Simulation summary

PW91 gives Heusler YCu2In [Fm-3m] a calculated band gap of 0.00 eV. r²SCAN+D3(BJ)-ATM predicts that spinel Y2CdS4 (at 1.5 GPa) has a static permittivity of 12.5. r²SCAN gives GeSe2 [#180] a density of 3.678 g/cm³, a mean distance to the nearest neighbour of 2.386 Å, a lattice constant a of 6.941 Å, a lattice constant c of 7.484 Å and a mean distance from the Se site to its 2 nearest neighbours of 2.386 Å. As measured, GeSe2 (orthorhombic) has a density of 4.345 g/cm³. r²SCAN predicts that BaSrZr2O6 [Amm2] (remark: doubtful: it includes the strain energy of another functional's geometry) has an energy of formation of -3.58 eV per atom. r²SCAN gives zircon-type LaVO4 ((100) biaxial strain, ε = +3%) a volume of 15.8 Å³ per atom. In experiments on unstrained LaVO4 (P21/c), the volume is 13.91 Å³/atom (diffraction). PBE predicts that InAsO4 [Cmmm] has a shear modulus (Hill average) of 72.08 GPa, a Young's modulus (Hill average) of 188.4 GPa, a Poisson's ratio (Hill average) of 0.307, a longitudinal speed of sound in a polycrystal of 6.508 km/s, a transverse speed of sound in a polycrystal of 3.436 km/s and an elastic Debye temperature of 506.6 K. PBE+U predicts that Gd2Rh3Al9 [#63] has a largest spin moment on one atom of 6.930 μB. LDA gives Sb2AsPF [#12] a volume of 21.2 Å³ per atom. HSE06@PBE gives Mg2CdGe3O6 [#8] (at 6 GPa) a calculated smallest direct gap of 1.848 eV. PBE predicts that a two-dimensional crystal of TaSeS (remark: doubtful) has a work function of 5.56 eV. PBEsol gives LaNi2Si3 [#191] ((0001) biaxial strain, ε = +2.4%) a strain normal to the (0001) plane of -1.640 %. PBEsol predicts that monoclinic RbTaO3 (+3.6% uniaxial strain parallel to [010]) (remark: doubtful) has a mean electron mass of 2.65 electron masses. PBE predicts that MnFe2Pd2Ni7 [#25] (+1.6% uniaxial strain parallel to [010]) has a density of states within about 0.4 eV of the Fermi level of 0.835 states/eV per atom, a spin polarisation near the Fermi level of -44.98 %, a largest spin moment on one atom of 3.499 μB, an energy relative to the unstrained cell of 1.497 meV/atom and a uniaxial stress, positive in tension of 2.534 GPa. PBE+D3(BJ) gives TaSbCl [#156] a lattice constant a of 3.149 Å, a lattice constant c of 7.494 Å, a density of 8.726 g/cm³, a mean distance to the nearest neighbour of 2.671 Å, a shortest distance from Sb to its first shell of neighbours of 2.961 Å and a longest distance from Sb to its first shell of neighbours of 3.149 Å. PBE gives Hf5ZrN6 [P-6m2] (-3.6% biaxial strain in the (11-20) plane, other dimensions held) a mean distance to the nearest neighbour of 2.193 Å, a shortest distance from Zr to its first shell of neighbours of 2.214 Å and a longest distance from Zr to its first shell of neighbours of 2.247 Å. LAK predicts that ZrTi5N6 [#12] ((001) biaxial strain, ε∥ = +2%, ε⊥ = 0) has a calculated band gap of 0.00 eV. r²SCAN predicts that AlN [#225] ((001) biaxial strain, ε = -3%) has a calculated band gap of 5.25 eV. As measured, unstrained AlN (wurtzite, P63mc) has a band gap of 6.1 eV (0 K). PBE gives ordered K0.5Li0.5HTe [#6] (+1.6% [001] uniaxial strain, lateral dimensions fixed) a mean distance to the nearest neighbour of 2.034 Å, a shortest distance from Li to its first shell of neighbours of 2.352 Å and a longest distance from Li to its first shell of neighbours of 2.460 Å. PET-OMAD-S+D3(BJ) (machine-learned potential) gives BaPbTi2O6 [Amm2] (+1.5% biaxial strain in the (001) plane, other dimensions held) an energy relative to the unstrained cell of 6.328 meV/atom and a mean in-plane stress, positive in tension of 5.317 GPa. PBEsol gives PtAl4 [#68] a density of states within about 0.2 eV of the Fermi level of 0.327 states/eV per atom. PBEsol gives YGaSc2Al2N6 [C2] (at 6 GPa) a hole mass (harmonic mean over directions) of 0.475 m_e. PBE+D3(BJ) gives PbZnI4 [#166] a bulk modulus of 16 GPa. PBEsol predicts that Rb4LiF5 [R-3m] has a mean electron mass of 0.49 electron masses. r²SCAN+D3(BJ) predicts that CsPbIBr2 [P4/mmm] has a hole mass (harmonic mean over directions) of 0.163 m_e.